Simulation summary

NH4Cl (P-43m) was studied in DFT-PBE, where its calculated least direct gap equals 4.90 eV. CoNb2O6 (Pbcn) was studied in r2SCANh, where its spin moment of Co equals 2.60 μB. Y$_{3}$Sc$_{2}$Al$_{3}$O$_{12}$ (Ia$\bar{3}$d) was studied in rev-vdW-DF2, where its volume equals 11.8 Å³ per atom. As measured, it has a volume of 11.55 Å³/atom (diffraction). Within SCAN, NH6AsO4 (I-42d) is found to have a formation energy of -0.94 eV per atom. As measured, it has a formation enthalpy of -251.47 kcal/mol, or -0.90873 eV/atom (298 K). zincospiroffite (Zn$_{2}$Te$_{3}$O$_{8}$) was studied in HSEsol, where its calculated least direct gap equals 4.80 eV. Within optB88-vdW, Pd2ZrGa (Fm-3m) is found to have a formation energy of -0.72 eV per atom. Within hybrid DFT (HSE06), Eu$_{3}$In$_{2}$P$_{4}$ (Pnnm) is found to have a calculated least direct gap of 0.51 eV. In experiments on it, the band gap is 0.45 eV (orthorhombic, 298 K). GdAgGe (P$\bar{6}$2m) was studied in r2SCAN+rVV10, where its spin moment of Gd equals 7.09 μB. Within AM05, cubic sodium bromate (NaBrO3) (P213) is found to have a bulk modulus of 23 GPa. Measurements on NaBrO3 (P213) find a bulk modulus of 29.71 GPa (cubic, single crystal, 300 K, Hill average of single-crystal constants, adiabatic, ultrasonic pulse). Within BLYP, NdAlGe (I4$_{1}$md) is found to have a volume of 23.6 Å³ per atom. Within BEEF-vdW, RhSn$_{2}$ (I4/mcm) is found to have a formation energy of -0.36 eV per atom. K$_{2}$Sn$_{2}$S$_{5}$ (C2/c) (r2SCAN+rVV10 optimized structure) was studied in HISS, where its calculated least direct gap equals 2.99 eV. rock-salt ZrC (Fm-3m) was studied in DFT-PBEsol, where its lattice constant a equals 4.670 Å. In the lab, it shows a = 4.67 Å (face-centred cubic). NdB6 (Pm-3m) was studied in SCAN, where its lattice constant a equals 4.118 Å. Experiment gives it a = 4.125 Å (polycrystal). InI (Cmcm) was studied in DFT-PBE, where its formation energy equals -0.48 eV per atom. Experiment gives it a formation enthalpy of -27.8 kcal/mol, or -0.603 eV/atom (298 K). zircon-type YCrO$_{4}$ was studied in r2SCAN+U, where its volume equals 13.2 Å³ per atom. When it is measured, the volume is 13.17 Å³/atom (diffraction). tetragonal BaWO$_{4}$ was studied in rev-vdW-DF2, where its volume equals 16.8 Å³ per atom. Within r2SCANh, Cs$_{2}$MgGe$_{3}$Se$_{8}$ (P2$_{1}$2$_{1}$2$_{1}$) is found to have a volume of 32.6 Å³ per atom. Measurements on it find a volume of 30.95 Å³/atom (293 K, diffraction). Within r2SCAN with its own U and V, InVO4 (Cmcm) (on the r2SCAN structure) is found to have a calculated band gap of 4.19 eV. Within DFT-PBEsol, Zr2Co (I4/mcm) is found to have a net magnetic moment of 0.00 μB per atom. Within r2SCANh, chalcopyrite CuGaSe$_{2}$ is found to have an elastic constant C33 of 98.7 GPa, an elastic constant C44 of 44.9 GPa and an elastic constant C66 of 44.9 GPa. Within vdW-DF2, Ni$_{3}$Sn$_{4}$ (C2/m) is found to have a volume of 20.6 Å³ per atom. In experiments on it, the volume is 17.86 Å³/atom (diffraction). CuB2O4 (I-42d) was studied in HSE06+D3, where its calculated band gap equals 3.80 eV. Experimentally, it has a band gap of 4.0 eV (tetragonal, single crystal, optical absorption). Dy$_{3}$Ga$_{5}$O$_{12}$ (Ia$\bar{3}$d) was studied in DFT (r2SCAN), where its lattice constant a equals 12.267 Å. In experiments on it, a = 12.306 Å (300 K, diffraction).